DFT results

CoPd2Ti (P4/mmm, tetragonal) by MACE-MPA-0 (machine-learned potential) (remark: without LO-TO splitting) => maximum zone-center phonon frequency (no LO-TO splitting) 225 cm^-1
Bi4Te3S3 (Cm, monoclinic) by r2SCAN+D3(BJ) => hole conductivity effective mass (directional harmonic mean) 0.314 mₑ
AlNiTi (P63/mmc, hexagonal), on the lattice of TiPdAl by DFT (PBEsol) => nearest-neighbor distance averaged over all atoms 2.583 Å, ⟨d⟩ from the Ni site to its 11 NNs 2.747 Å
Ta12Os3Ru (I4/mmm) by vdW-DF-cx => near-Fermi-level density of states (DOS, window half-width ≈ 0.4 eV) 0.525 states/eV per atom
Ag2CaI4 (C2/m) by vdW-DF => volume per atom 40.4 Å³ per atom
Al3Ag4MgCa2 (P-4m2, tetragonal), on the lattice of Ca2MgAg4Ga3 by r2SCAN meta-GGA => nearest-neighbor distance averaged over all atoms 2.743 Å, average Al-site bond length (first coordination sphere) 2.622 Å
MoCs2Br5I (I4mm, tetragonal) by SevenNet-l3i5 (machine-learned potential) => enthalpy of formation -1.22 eV atom⁻¹
SnCdCa2 (Fm-3m, cubic) by AM05 => theoretical Eg 0.00 eV
ZnCu2SiS2Se2 (Fmm2, orthorhombic), at 8 GPa by evGW0@r2SCAN => theoretical Eg 2.18 eV
PbCd2HgSe4 (Aem2) by DFT (PBEsol) => hole conductivity effective mass (directional harmonic mean) 0.792 mₑ, configurational energy (I-42m ordering taken as zero) 0.772 meV/atom
cadmium hafnate (I4/mcm, tetragonal) by WC (remark: doubtful: it includes the strain energy of another functional's geometry) => enthalpy of formation -2.55 eV atom⁻¹
WK3O4F (P-43m, cubic) by MS2 (remark: doubtful: it includes the strain energy of another functional's geometry) => enthalpy of formation -2.26 eV atom⁻¹
PbAu (P21/m, monoclinic) by rMS-RPBEl => near-Fermi-level density of states (DOS, window half-width ≈ 0.2 eV) 0.412 states/eV per atom, mean carrier speed at the Fermi energy 9.703 10⁵ m/s
CoYKCl6 (P312, trigonal) by DFT-LDA => theoretical Eg 0.00 eV
C9H6AuClN3PS3 (P-1, triclinic), at 6 GPa by HSE06+D3 => volume per atom 11.2 Å³ per atom; vs experiment: C9H6AuClN3PS3 (P-1) at ambient pressure: volume = 14.03 Å³/atom (100 K, diffraction)
InAlGa2Cu4Pd4Zr4 (I-42m, tetragonal) by DFT (PBEsol) => near-Fermi-level density of states (DOS, window half-width ≈ 0.4 eV) 0.413 states/eV per atom
Ag4In4Se5S3 (P1), +2% biaxial strain in the (001) plane by HSE06 hybrid DFT => longest S–X distance (X = first-shell neighbor) 2.620 Å, lattice strain Δd/d0 of the (001) planes -2.099 %
silane (C2/c, monoclinic), at 2 GPa by r2SCAN+D3(BJ) => strong-absorption edge at α = 10 × 10⁴ cm⁻¹ 6.875 eV, reflectivity at 589 nm 7.792 %, refractive index at a wavelength of 589 nm 1.774, 589 nm extinction coefficient 0.000, refractive index at a wavelength of 193 nm 2.438, 193 nm extinction coefficient 0.035
Pt2Mo2W (I4mm, tetragonal) by r2SCAN meta-GGA => volume per atom 15.6 Å³ per atom
TaCaNO2 (P4/mmm, tetragonal) by r2SCAN meta-GGA => enthalpy of formation -2.56 eV atom⁻¹
Lu3PBi2 (P-3m1, trigonal), -0.75% biaxial strain in the (0001) plane by TASK => near-Fermi-level density of states (DOS, window half-width ≈ 0.2 eV) 0.140 states/eV per atom
Ga4NAs2Bi (R3m, rhombohedral) by PET-OMat-S (machine-learned potential) => volume per atom 22.8 Å³ per atom
Al2GaPdIr2Zr3 (Amm2, orthorhombic) by DFT-LDA => near-Fermi-level density of states (DOS, window half-width ≈ 0.2 eV) 0.440 states/eV per atom
Cd4SnTe5 (R-3m) by SevenNet-l3i5 (machine-learned potential) (remark: without LO-TO splitting) => maximum zone-center phonon frequency (no LO-TO splitting) 117 cm^-1